crystal	space group	case	theory	remark	result	measured
cubic intermetallic Sc₃CoAl₄	Im3̄m, cubic	-	MS-B86bl	-	average DOS within approximately ±0.4 eV of the Fermi level 0.788 states/eV per atom; DOS spin polarization near EF -32.68 %; maximum site-projected spin moment 1.873 μB	-
orthorhombic InGaPAs	Pmm2, orthorhombic	-	PBEsol on HSE06 bands with spin–orbit coupling	-	300 K electron mobility averaged over x, y and z 4317 cm²/Vs; μn (∥ stress, 300 K) 4569 cm²/Vs; average electron mobility perpendicular to the stress at 300 K 4192 cm²/Vs; 300 K hole mobility μp, avg. over crystal directions 401.8 cm²/Vs; hole mobility along the stress direction at 300 K 280.6 cm²/Vs; average hole mobility perpendicular to the stress at 300 K 462.3 cm²/Vs	-
monoclinic lanthanum chromium molybdenum oxide (La₂CrMoO₈)	C2, monoclinic	+3% uniaxial strain along [001]	AM05	-	magnetic moment 0.17 Bohr magnetons per atom	-
In4GaAs2Bi3	R3m	-	HISS	-	atomic volume 32.2 Å^3/atom	-
GaAl2BN4	I-4	at 6 GPa	HSE06	-	calculated Eg^dir 4.381 eV	-
W3VSi2C6	P3m1	at 2.5 GPa	mBEEF	-	atomic volume 11.5 Å^3/atom	-
hexagonal-diamond germanium	P6₃/mmc, hexagonal	+2.4% biaxial strain in the (11-20) plane	optB88-vdW	without LO-TO splitting	ω_max(Γ) 262 cm^-1	unstrained Ge (4-layer polytype, P63/mmc): highest zone-centre phonon 299 cm⁻¹ (powder, Raman)
trigonal intermetallic RuPt	P3̄m1, trigonal	on the lattice of RuNi	LDA	-	average DOS within approximately ±0.2 eV of the Fermi level 1.029 states/eV per atom; mean Fermi velocity ⟨vF⟩ 4.334 10⁵ m/s	-
MgSnF6	Fm-3m	at 16 GPa	r²SCAN	-	static k value 5.0	-
tetragonal intermetallic SrCo₂Sn₂	I4/mmm, tetragonal	-	PBEsol	-	frequency of the lowest Γ-point optical mode (negative values denote imaginary frequencies) 82.34 cm^-1	-
Rb2YScSe3S	Pm	-	HSE06	-	density 4.203 g cm⁻³; mean nearest-neighbor separation 2.883 angstrom; cell parameter a 7.071 angstrom; lattice constant b 4.085 angstrom; c-axis length 8.207 angstrom; lattice angle β of the conventional cell 107.0 degrees	-
orthorhombic intermetallic Nb₅Cr	Cmmm, orthorhombic	-3.6% biaxial strain in the (010) plane, other dimensions held	SevenNet-l3i5 (machine-learned potential)	without LO-TO splitting	ω_max(Γ) 275 cm^-1	-
tetragonal magnesium cadmium oxide (Mg₂CdO₃)	P4/nmm, tetragonal	-	WC	doubtful: it includes the strain energy of another functional's geometry	heat of formation -2.24 eV/atom	-
tetragonal intermetallic Pd₃Au	I4/mmm, tetragonal	-	r²SCAN	-	density 13.78 g cm⁻³; mean nearest-neighbor separation 2.801 angstrom; cell parameter a 3.963 angstrom; c-axis length 7.920 angstrom; closest interatomic contact involving gold 2.801 angstrom	-
tetragonal intermetallic TaHfWMo	P4mm, tetragonal	-	LDA	-	atomic volume 16.7 Å^3/atom	-
SrMgPd2Ga	I-4m2	-	PET-OMAD-S (machine-learned potential)	-	elastic modulus C44 28.91 GPa; ν_VRH 0.353; polycrystalline longitudinal sound velocity 4.015 km s⁻¹; transverse sound velocity vt of the polycrystalline aggregate 1.914 km s⁻¹; Debye temperature (elastic) 234.7 K	-
monoclinic Pt₄S₂SeOTe₄	Cm, monoclinic	-	rVV10	-	heat of formation -0.32 eV/atom	-
cubic zirconium tin hydride (Zr₃SnH)	Pm3̄m, cubic	on the lattice of Ti3SnH	r²SCAN+SOC	-	average DOS within approximately ±0.2 eV of the Fermi level 0.899 states/eV per atom	-
orthorhombic intermetallic Nb₂PtPd₃	Pmm2, orthorhombic	-	HSE06	-	calculated E_gap 0.00 eV	-
orthorhombic intermetallic VAu	Pmma, orthorhombic	-	PET-MAD-S 1.6 (machine-learned potential)	without LO-TO splitting	ω_max(Γ) 261 cm^-1	-
tetragonal AgAsF₄	P4/mmm, tetragonal	-	TPSSh	-	calculated Eg^dir 2.615 eV	-
tetragonal intermetallic TiWAl	I4mm, tetragonal	-	HSE06	-	average DOS within approximately ±0.2 eV of the Fermi level 0.689 states/eV per atom; mean Fermi velocity ⟨vF⟩ 3.594 10⁵ m/s; arithmetic mean of the Voigt and Reuss shear moduli 66.77 GPa; VRH-averaged elastic modulus E 177.5 GPa; elastic modulus C11 225.2 GPa; elastic modulus C12 199.0 GPa	-
cubic intermetallic PtIrCu₂	Fm3̄m, cubic	-	PBEsol	-	atomic volume 12.9 Å^3/atom	-
Cs2GeCl4Br2	I4/mmm	-	LDA	-	heat of formation -1.62 eV/atom	-